crystal; space group; functional; V/N [Å^3/atom]; experimental value
monoclinic Co1 Ni2; C2/m; PET-OMat-S (machine-learned potential); 11; -
orthorhombic Ge1 N4 Si1 Sn1; I2₁2₁2₁; LDA; 11; -
PbSi2N4; R3m; GFN1-xTB (tight binding); 11; -
K; Im-3m; PBE; 74; volume = 72.23 Å³/atom (78 K, diffraction)
trigonal C1 N3 Nb2 Ta2; P3m1; PBE; 11; -
SnBiSbTe4; R3m; rev-vdW-DF2; 33; -
tetragonal germanium dioxide; I4₁/amd; PET-OMAD-S (machine-learned potential); 10; GeO2 (P42/mnm): volume = 9.20 Å³/atom (diffraction)
cubic La1 O6 P1 Pb2; Fm3̄m; revPBE; 14; -
monoclinic Al3 Ga2 In1 N4 P2; Cm; PET-MAD-S 1.6 (machine-learned potential); 14; -
orthorhombic Hf1 Nb2 O9 Sr3; Cmmm; PBEsol; 13; -
orthorhombic Si4 Ti1 Zr1; F222; PBEsol; 15; -
monoclinic As4 Ga5 Sb1; Cm; PBE; 25; -
β-Sn3N4; P63/m; PBE+D3; 17; -
Ga3BP4; P-43m; SevenNet-0 (machine-learned potential); 18; -
orthorhombic Cr2 Si6 W1; C222; PBEsol; 12; -
h-zirconium ruthenium phosphide; P6̄2m; PBE; 15; -